First-principles data

At the rev-vdW-DF2 level, SiSe [Cmc2₁] shows a formation energy from the elements of -0.3 eV/atom.

According to r2SCAN+U+rVV10, Y₂Mn₂O₇ [Fd3̄m] has a B0 of 210 GPa.

At the HSE06 level, Mg₃BiSb [P3m1] shows a calculated min. direct gap of 1.03 eV and a calculated band gap including spin-orbit coupling of 0.00 eV.

According to PBEsol, Ir₇Ga [Fm3̄m] has a ρ of 20.93 g/cm^3, a decomposition energy ΔEd (compound minus competing phases) of 25 meV/atom and a D(EF) of 0.79 per eV per atom.

In experiments on Zr(SO4)2 (Pnma), the volume is 11.60 Å³/atom (diffraction). According to r2SCAN+rVV10, alpha-Zr(SO₄)₂ has a volume per atom of 12 Å³ per atom.

At the r2SCAN level, SrNiGe₂ [Cmcm] shows a magnetic moment per atom of 0.0 μB per atom.

At the r2SCAN level, AgTi₁₅N₈ [Imm2] shows a formation energy from the elements of -1.3 eV/atom.

According to r2SCAN, AlHf₄N₃(101̄2) surface [P6₃/mmc] has a surface energy γ of 2.1 J/m².

At the DD-RSH-CAM with spin-orbit coupling level, GaAl₂P₃ [Cc] shows an offset of the lowest direct gap above the band gap calculated with DD-RSH-CAM of 0.36 eV.

At the the study of doping limits (r2SCAN+rVV10, against HSE06's band edges) level, PrInO₃ perovskite shows a CBM energy minus n-type Fermi-level pinning energy of 0.24 eV and a p-type doping limit above the VBM of 0.57 eV.

According to r2SCAN, orthorhombic ZnGeN₂ [Pna2₁] has a B0 of 186 GPa.

According to HSEsol, HgSc₁₆Ge₇Se₃₂ [P4̄3m] has a ρ of 4.67 g/cm^3 and a decomposition energy ΔEd (compound minus competing phases) of 82 meV/atom.

According to r2SCAN, Nb5In [C2/m] has a volume per atom of 19 Å³ per atom.

At the HSE06 level, Tl3GeTe3 [P-1] shows a calculated min. direct gap of 1.07 eV and a calculated band gap including spin-orbit coupling of 0.91 eV.

According to r2SCAN+U, with HSE06's ε∞, BaCu₃O₄ [Cmmm] has a static εr of 9.

At the r2SCAN level, CaGa₂P₂(213̄0) surface [P6₃/mmc] shows a surface energy γ of 0.9 J/m².

At the r2SCAN level, KSr₃Sn₁₁ReO₁₆ [P1] shows a ρ of 5.68 g/cm^3 and an atomization energy per atom of 4.64 eV/atom.

At the r2SCAN level, Sc₃InS₆ [R3] shows a ρ of 3.42 g/cm^3, a decomposition energy ΔEd (compound minus competing phases) of 44 meV/atom and an atomization energy per atom of 5.00 eV/atom.

At the r2SCAN level, Zr₃ZnC [Cmcm] shows a B0 of 130 GPa.

At the r2SCAN level, Fe8Ni [I4/mmm] shows a volume per atom of 12 Å³ per atom.

According to r2SCAN+rVV10, RbBa₄Sb₃O(110) surface [I4/mcm] has a surface energy γ of 0.6 J/m².

According to r2SCANh, Zn₁₂WMo₁₁O₄₈ [C2] has a volume per atom of 11 Å³ per atom.

At the vdW-DF3-opt2 level, Ba₄Cu [Cmce] shows a formation energy from the elements of 0.0 eV/atom.

According to r2SCAN+rVV10, La4Sb3Te [I4/mmm] has a calculated bandgap energy of 0.0 eV.